Band gap: theory against experiment

YbAgGe (P-62m): calculated: r2SCAN 0.00 eV; HSE06 0.00 eV; WC 0.00 eV; PBEsol 0.00 eV; HSE12 0.00 eV | measured: 0 eV (ZrNiAl type, a metal, no gap)
CsIO2F2 (Pca21): calculated: HSEsol 5.71 eV; r²SCAN+rVV10 4.09 eV | measured: 4.5 eV (powder)
zinc-blende CuBr: calculated: vdW-DF-cx 0.46 eV; GW (G0W0 from HSE06) 2.31 eV; PBE0 2.42 eV; PBE0, on the r²SCAN structure 2.88 eV; GW (G0W0 from PBEsol) 1.19 eV | measured: 3.07 eV (1.6 K); 2.99 eV (zincblende)
TmPd2Sn (Fm-3m): calculated: PBEsol 0.00 eV; PBEsol+SOC 0.00 eV; HSE06 0.00 eV; r2SCAN 0.00 eV; HSE12s 0.00 eV | measured: 0 eV (D0_3 (BiF3 type), a metal, no gap)